rutile SnO2, biaxial ε∥ = -1.2%, (110) plane
functional: SevenNet-l3i5 (machine-learned potential)
remark: without LO-TO splitting
highest Γ-point phonon frequency: 748 1/cm
measured: unstrained SnO2 (rutile, P42/mnm): highest zone-centre phonon 782 cm⁻¹ (single crystal, B2g, Raman active)

Sr2TiNbO6 (#123)
functional: MACE-MPA-0 (machine-learned potential)
remark: without LO-TO splitting
highest Γ-point phonon frequency: 562 1/cm

TaP (#109)
functional: PBE
remark: without LO-TO splitting
highest Γ-point phonon frequency: 400 1/cm
measured: highest zone-centre phonon 411 cm⁻¹ (single crystal, Raman at room temperature)

ilmenite MgTiO3
functional: rigid-ion Morse (force field)
remark: without LO-TO splitting
highest Γ-point phonon frequency: 797 1/cm
measured: highest zone-centre phonon 714 cm⁻¹ (powder, 293 K, Raman spectroscopy)

MgSnN2 (P3m1)
functional: WC
remark: without LO-TO splitting
highest Γ-point phonon frequency: 643 1/cm

CuI-V, uniaxial strain ε = -2% along [110]
functional: r2SCAN+rVV10
remark: without LO-TO splitting
highest Γ-point phonon frequency: 149 1/cm
measured: unstrained CuI (F-43m): highest zone-centre phonon 133 cm⁻¹ (single crystal, 80 K, Raman)

SnHfO4 (#65), in the SnGeO4 lattice
functional: LDA
remark: without LO-TO splitting
highest Γ-point phonon frequency: 965 1/cm

WC-type NbN (#187), uniaxially strained by +1% along [0001], zero transverse strain
functional: r2SCAN
remark: without LO-TO splitting
highest Γ-point phonon frequency: 514 1/cm

SnSi4Ge5 (R3m)
functional: GFN1-xTB (tight binding)
remark: without LO-TO splitting
highest Γ-point phonon frequency: 348 1/cm

ZrS2 (#164), in the TiS2 lattice
functional: r2SCAN+rVV10
remark: without LO-TO splitting
highest Γ-point phonon frequency: 383 1/cm
measured: unstrained ZrS2 (1T trigonal, P-3m1): highest zone-centre phonon 334 cm⁻¹ (300 K, micro-Raman spectroscopy)

HgS (#186)
functional: Stillinger-Weber (force field)
remark: without LO-TO splitting
highest Γ-point phonon frequency: 349 1/cm
measured: HgS (P3121): highest zone-centre phonon 342 cm⁻¹ (Raman and infrared spectroscopy)

Ti2HfCN2 (#139)
functional: PET-OMat-S (machine-learned potential)
remark: without LO-TO splitting
highest Γ-point phonon frequency: 633 1/cm

CoPdNi2 (#119)
functional: EAM (force field)
remark: without LO-TO splitting
highest Γ-point phonon frequency: 279 1/cm

SnGeO4 (Cmmm)
functional: r2SCAN
remark: without LO-TO splitting
highest Γ-point phonon frequency: 808 1/cm

Co2Ni2GeSi3 (Pm)
functional: GFN1-xTB (tight binding)
remark: without LO-TO splitting
highest Γ-point phonon frequency: 382 1/cm

MgZnSeTe (#25)
functional: PBEsol
remark: without LO-TO splitting
highest Γ-point phonon frequency: 285 1/cm

Ba3Mg2Zr3Sb10 (#38)
functional: PET-MAD-S 1.6 (machine-learned potential)
remark: without LO-TO splitting
highest Γ-point phonon frequency: 259 1/cm

ordered Si0.5Ge0.25Sn0.25 (#156), biaxial ε∥ = -1.5%, (0001) plane
functional: r2SCAN
remark: without LO-TO splitting
highest Γ-point phonon frequency: 396 1/cm

ordered GeS0.5Se0.5 (#38)
functional: rev-vdW-DF2
remark: without LO-TO splitting
highest Γ-point phonon frequency: 282 1/cm

Cu2ScAlO4 (#12)
functional: SevenNet-l3i5 (machine-learned potential)
remark: without LO-TO splitting
highest Γ-point phonon frequency: 696 1/cm

WS2, 2D sheet, under an in-plane biaxial strain of +3%
functional: LDA
remark: without LO-TO splitting
highest Γ-point phonon frequency: 428 1/cm

Ti2MoCo (#123)
functional: MACE-MPA-0 (machine-learned potential)
remark: without LO-TO splitting
highest Γ-point phonon frequency: 279 1/cm

AuCu3Sn4 (#5)
functional: PET-MAD-S 1.6 (machine-learned potential)
remark: without LO-TO splitting
highest Γ-point phonon frequency: 231 1/cm

CsCl (#194)
functional: PBEsol
remark: without LO-TO splitting
highest Γ-point phonon frequency: 108 1/cm
measured: CsCl (Pm-3m): highest zone-centre phonon 101 cm⁻¹ (film, far-infrared transmission)